r²SCAN predicts that Be5CN2 [R-3m] has a ΔEf of -0.75 eV/atom.

r²SCAN predicts that La21Fe8C12Sb7 [Fm-3m] has a ΔEf of -0.67 eV/atom.

r²SCAN gives CrRe2IrPd2 [Ima2] a maximum on-site magnetic moment of 3.27 Bohr magnetons, a saturation magnetic polarisation Js of 0.00 T, an abs(P(EF)) of 0.00 % and an energetic preference for ferromagnetism over the lowest-lying alternative ordering of -458 meV per magnetic atom.

r²SCAN gives zinc zirconate [Pc] a net magnetization of 0.00 μ_B/atom.

r2SCAN+U gives Lu2NiO5 [P-1] a net magnetization of 0.00 μ_B/atom.

r²SCAN predicts that a (101)-oriented surface of MnAl2 [Immm] has a WF of 4.22 eV.

r²SCAN gives Nd2CuRhO6 [P21/c] (remark: 4f moments left out) a maximum on-site magnetic moment of 0.80 Bohr magnetons, a saturation magnetic polarisation Js of 0.20 T and an energetic preference for ferromagnetism over the lowest-lying alternative ordering of 24.2 meV per magnetic atom.

When Sr3MgPtO6 (R-3c) is measured, the volume is 13.56 Å³/atom (293 K, diffraction). r²SCAN predicts that Sr3MgPtO6 [R-3c] has a mean atomic volume of 13.5 Å3/atom.